Within r2SCAN, ScHfAl intermetallic in #194 is found to have a volume of 20.3 Å³ per atom.
Sr3Zn3Sb4 (strontium zinc antimonide) in #220 was studied in r2SCAN, where its volume equals 26.8 Å³ per atom.
Experimentally, PbO (P4/nmm) has a volume of 19.84 Å³/atom (diffraction). plumbous oxide (PbO) in #31 was studied in r²SCAN+rVV10, where its volume equals 18.8 Å³ per atom.
When NaMgF3 (Pnma) is measured, the volume is 11.15 Å³/atom (50 K, diffraction). cubic perovskite sodium magnesium trifluoride was studied in HSE06, where its volume equals 11.9 Å³ per atom.
LiAgTe2 (lithium silver telluride) in #62 was studied in r²SCAN+rVV10, where its volume equals 25.8 Å³ per atom.
Li2SnSiS4 in #121 was studied in r²SCAN+rVV10, where its volume equals 19.6 Å³ per atom.
Cu4PS in #123 was studied in r2SCAN, where its volume equals 13.9 Å³ per atom.
Measurements on MgF2 (P42/mnm) find a volume of 10.88 Å³/atom (diffraction). Within r²SCAN+rVV10, magnesium difluoride (MgF2) in #12 is found to have a volume of 12.7 Å³ per atom.
niobium oxydibromide (NbOBr2) in #5 was studied in rev-vdW-DF2, where its volume equals 23.0 Å³ per atom.
NiPtAl2 in Fm-3m was studied in r2SCAN, where its volume equals 13.2 Å³ per atom.
Within r2SCAN, Pb4Al2O7 (lead aluminum oxide) in #164 is found to have a volume of 15.9 Å³ per atom.
Cs2AgI5 in Pmm2 was studied in r²SCAN+rVV10, where its volume equals 44.1 Å³ per atom.
Measurements on ZrO2 (P21/c) find a volume of 11.72 Å³/atom (diffraction). Within PBEsol, rutile-type zirconium(IV) oxide is found to have a volume of 12.7 Å³ per atom.
ScGa2N3 in Cmc21 was studied in HSE06, where its volume equals 12.3 Å³ per atom.
LaMgNi4 intermetallic in #216 was studied in r2SCAN, where its volume equals 14.8 Å³ per atom.
Experiment gives ZrCl3 (C2/m) a volume of 40.84 Å³/atom (diffraction). zirconium(III) chloride (ZrCl3) in #193 was studied in PBE, where its volume equals 34.4 Å³ per atom.